Computed values

According to r2SCAN meta-GGA, hexagonal Zr2BiAs (P6_3/mmc, hexagonal) has a heat of formation of -0.97 eV per atom.
At the r2SCAN meta-GGA level, rhombohedral Li3Cu (R-3m, rhombohedral) shows a heat of formation of 0.07 eV per atom.
According to r²SCAN+rVV10, rhombohedral Bi8Se9 (R-3m, rhombohedral) has a heat of formation of -0.38 eV per atom. As measured, Bi8Se9 (R-3m) has a formation enthalpy of -500 kJ/mol (powder, 298 K, EMF of concentration cells).
According to r²SCAN+rVV10, CsTaCl6 (C2/c) has a heat of formation of -1.93 eV per atom. Measurements on CsTaCl6 (phase not stated) find a formation enthalpy of -1410 kJ/mol (single crystal, 298 K).
According to r2SCAN meta-GGA, orthorhombic BaLu2ZnO5 (Immm, orthorhombic) has a heat of formation of -3.11 eV per atom.
According to r2SCAN meta-GGA, CaPt5Zn2 (I4/mmm) has a heat of formation of -0.62 eV per atom.
At the r²SCAN+rVV10 level, monoclinic NaBe2F5 (Cm, monoclinic) shows a heat of formation of -3.35 eV per atom.
According to r2SCAN meta-GGA, Li2CrMn3As3 (C2/m) has a heat of formation of -0.55 eV per atom.